{"formula": "CoPd₃Ge₂Si₂", "sg": "Pm, no. 6", "case": "at 3 GPa", "xc": "GGA-PBEsol", "cell volume per atom [Å³/atom]": 14}
{"formula": "Ta", "sg": "Im-3m", "case": "+4.5% biaxial strain in the (110) plane", "xc": "GGA-PBEsol", "cell volume per atom [Å³/atom]": 18, "measured": "unstrained Ta (Im-3m): volume 18.06 Å³/atom (diffraction)"}
{"formula": "Sn₂AsBr", "sg": "Pmn2₁, no. 31", "case": "-2% equibiaxial strain in (010)", "xc": "rev-vdW-DF2", "cell volume per atom [Å³/atom]": 29}
{"formula": "ZrNb2TaSi8", "sg": "C222", "xc": "PET-OMAD-S (machine-learned potential)", "cell volume per atom [Å³/atom]": 15}
{"formula": "TlSe-type TlS", "case": "at 4 GPa", "xc": "PET-OMat-S (machine-learned potential)", "cell volume per atom [Å³/atom]": 24, "measured": "TlS (I4/mcm) at ambient pressure: volume 25.76 Å³/atom (diffraction)"}
{"formula": "WCo₃GeSi₃", "sg": "R3, no. 146", "xc": "GGA-PBE", "cell volume per atom [Å³/atom]": 13}
{"formula": "NiHgPb4", "sg": "I422", "xc": "rSCAN", "cell volume per atom [Å³/atom]": 25}
{"formula": "ZrHf₂SiO₈", "sg": "P2, no. 3", "xc": "GGA-PBE", "cell volume per atom [Å³/atom]": 11}
{"formula": "Ag6SbAsO8", "sg": "P23", "xc": "r²SCAN", "cell volume per atom [Å³/atom]": 15}
{"formula": "Fe2CoPd", "sg": "P4/mmm", "xc": "EAM (force field)", "cell volume per atom [Å³/atom]": 12}
{"formula": "Ba₃SrO₄", "sg": "Pm3̄m, no. 221", "xc": "RPBE", "cell volume per atom [Å³/atom]": 22}
{"formula": "Mg₂PI", "sg": "R3m, no. 160", "xc": "SevenNet-l3i5+D3(BJ) (machine-learned potential)", "cell volume per atom [Å³/atom]": 28}